Calculated properties

lanthanum osmium silicide LaOs2Si2 (space group I4/mmm), (100) surface, 6.3 Å film by r2SCAN → mean distance to the nearest neighbour 2.543 Å, distance between the film's outermost nuclei 4.409 Å, shortest distance between two atoms 2.340 Å
Ti2CN (space group P4/mmm) by PBEsol → density of states within about 0.2 eV of the Fermi level 0.318 states/eV per atom, mean Fermi velocity 5.920 10⁵ m/s
(110)-oriented chalcopyrite copper gallium selenide surface, 9.9 Å film by WC → ionization energy 5.21 eV
brucite-type H2CdO2 by PBE+D3(BJ) → volume 10.0 Å³/atom; vs measured: H2CdO2 (Cm): volume = 9.85 Å³/atom (diffraction)
B2 LuAu by PBEsol+SOC → density of states within about 0.4 eV of the Fermi level 0.533 states/eV per atom
FeSb2 (iron diantimonide) (space group Pnnm) by r2SCAN (remark: doubtful: the gap is so narrow that the bands may be crossed or inverted) → theoretical smallest direct gap 0.407 eV; vs measured: smallest direct gap = 0.13 eV (marcasite, optical conductivity)
intermetallic MoRuAl4 (space group Cmmm), Zn on the Al site (ZnAl) (next to 9 Al, 2 Mo and 3 Ru), 1 in 24 by PBE → lattice constant a 4.546 Å, lattice constant b 8.548 Å, lattice constant c 4.551 Å, mean distance from the doped site to its 14 nearest neighbours 2.873 Å, change in volume per atom -0.065 %
(010)-oriented GeSiO4 surface (space group P21/c), 6.5 Å film by PBE+D3(BJ) (remark: doubtful: it includes the strain energy of another functional's geometry) → surface energy 1.29 J/m2
InGaPAs (space group Cm) by HSE06@PBE → theoretical band gap 0.72 eV
InGa2P2As (space group P3m1) by GFN1-xTB (tight binding) → shear modulus (Hill average) 32.66 GPa, Young's modulus (Hill average) 84.54 GPa, elastic constant C11 114.7 GPa, elastic constant C12 46.01 GPa, elastic constant C13 41.20 GPa, elastic constant C33 131.0 GPa
CsKZnS2O6 (space group R3m) by PW91 → energy of formation -1.59 eV/atom
Ti2N2ClBr (space group Pmm2), sheet, 1 layer by PBE+D3(BJ) → energy of formation -1.53 eV/atom
bcc niobium metal by AM05 → volume 17.4 Å³/atom; vs measured: volume = 17.98 Å³/atom (diffraction)
lanthanum aluminum iodide La2Al2I (space group P63/mmc), (11-20) surface, 6.5 Å film by r2SCAN+SOC → density of states within about 0.2 eV of the Fermi level 0.784 states/eV per atom
(110)-oriented zinc-blende cadmium(II) sulfide surface, 14.6 Å film by LDA (remark: doubtful: it includes the strain energy of another functional's geometry) → surface energy 0.51 J/m2
cesium sodium oxide CsNa3O2 (space group C2/m) by PBEsol → energy of formation -1.13 eV/atom